Calculations on B3As2Sb (space group Imm2) with DFT-LDA yield a volume of 15 Å³/atom.

Calculations on V2MoTe6 (space group C2/m) (-1.5% uniaxial strain along [010]) with rVV10 yield an energy relative to the unstrained cell of 1.840 meV/atom and a uniaxial stress, positive in tension of -1.421 GPa.

Calculations on ZnPt₂In (space group Pmm2) with HSE (remark: without LO-TO splitting) yield a highest zone-center phonon of 189 cm-1.

Calculations on W₄TiC₅ (space group P6̄m2) with r²SCAN yield a calculated band gap of 0.0 eV.

Calculations on RuPdGaAl (space group F-43m) with r²SCAN yield a density of states within about 0.2 eV of the Fermi level of 0.361 states/eV per atom, a mean Fermi velocity of 4.902 10⁵ m/s, a Drude plasma energy (mean over directions) of 4.950 eV and a resistivity times mean free path, ρλ (mean over directions) of 14.09 10⁻¹⁶ Ω m².

Calculations on Sc₂OSeF₂ (space group R3̄m) with GW (G₀W₀@r²SCAN) yield a calculated smallest direct gap of 3.779 eV.

With GGA-PBEsol, we obtain for V2AuC (space group R3m) a bulk modulus of 212 GPa.

Calculations on gallium(III) telluride (space group I4₁md) (ε_biax = +0.75% in the (001) plane) with r²SCAN yield a lowest optical phonon at the zone centre (negative if imaginary) of 32.93 cm⁻¹, a mean electronic relative permittivity of 6.951 and a long-wavelength refractive index (mean over directions) of 2.636.

Calculations on Rb₂KInI₄ (space group P2/m) with GGA-PBEsol yield a shear modulus (Hill average) of 5.69 GPa, a Young's modulus (Hill average) of 14.91 GPa, a Poisson's ratio (Hill average) of 0.309, a longitudinal speed of sound in a polycrystal of 2.313 km/s and a transverse speed of sound in a polycrystal of 1.216 km/s.

With r²SCAN, we obtain for yttrium orthoaluminate (space group R3̄c) (ε_biax = +1.2% in the (0001) plane) a volume of 10 Å³/atom. As measured, unstrained YAlO3 (P63/mmc) has a volume of 12.34 Å³/atom (diffraction).

Calculations on Zr₆AuAg (space group Pm3̄) with DFT-LDA yield a volume of 20 Å³/atom.

Calculations on MgMn₂Au₂Sn (space group Imm2) with GGA-PBEsol (remark: not the ground state) yield a formation energy of 0.1 eV/atom.

With HSE06+D3, we obtain for 4H-SnS2 (space group P63mc) (+3.6% shear strain between [0001] and [1-100]) a mean distance to the nearest neighbour of 2.555 Å, a shortest distance from Sn to its first shell of neighbours of 2.554 Å and a longest distance from Sn to its first shell of neighbours of 2.560 Å.

With r²SCAN, we obtain for AsCu₃ (space group Pm3̄m) (pressure: 3 GPa) (remark: without LO-TO splitting) a highest zone-center phonon of 209 cm-1.

Calculations on CoNi₂Cu (space group P4/mmm) with SevenNet-0 (machine-learned potential) yield a bulk modulus of 181 GPa.

Calculations on CuZnGe (space group F4̄3m) with AM05 yield a bulk modulus of 97 GPa.

With EAM (force field), we obtain for TiFeNiAl (space group F-43m) (+1.5% biaxial strain in the (001) plane) (remark: without LO-TO splitting) a highest zone-center phonon of 271 cm-1.

With HSE, we obtain for rock-salt zirconium nitride (biaxially strained by -2.4% in the (111) plane, cell otherwise fixed) a calculated band gap of 0.0 eV. In the lab, unstrained ZrN (Fm-3m) shows a band gap of 0 eV (a metal, no gap).

Calculations on BaPtCuGe2 (space group I-4m2) with HSE03+SOC yield a density of states within about 0.2 eV of the Fermi level of 0.490 states/eV per atom.

With optB88-vdW, we obtain for CrNi₃S₄ (space group P4̄3m) a calculated band gap of 0.0 eV.

With r²SCAN, we obtain for ordered Cd₀.₅Zn₀.₅S (space group Cm) a lattice constant a of 13.17 Å, a lattice constant b of 3.954 Å, a lattice constant c of 6.944 Å, a density of 4.508 g/cm³, a mean distance to the nearest neighbour of 2.386 Å and a β of the conventional cell of 99.61 °.

With GGA-PBEsol, we obtain for CuAl5 (space group C2/m) a density of states within about 0.2 eV of the Fermi level of 0.395 states/eV per atom, a shear modulus (Hill average) of 35.27 GPa, a Young's modulus (Hill average) of 94.19 GPa, a resistivity times mean free path, ρλ (mean over directions) of 6.459 10⁻¹⁶ Ω m², a Poisson's ratio (Hill average) of 0.335 and a longitudinal speed of sound in a polycrystal of 6.280 km/s.

Calculations on chalcopyrite zinc tin phosphide (pressure: 1 GPa) with M06-HF yield a calculated smallest direct gap of 5.811 eV. In experiments on ZnSnP2 (I-42d) at ambient pressure, the band gap is 1.45 eV (298 K).

With GGA-PBEsol, we obtain for Cd₄Zn₂SeS₃Te₂ (space group C2) a formation energy of -0.5 eV/atom.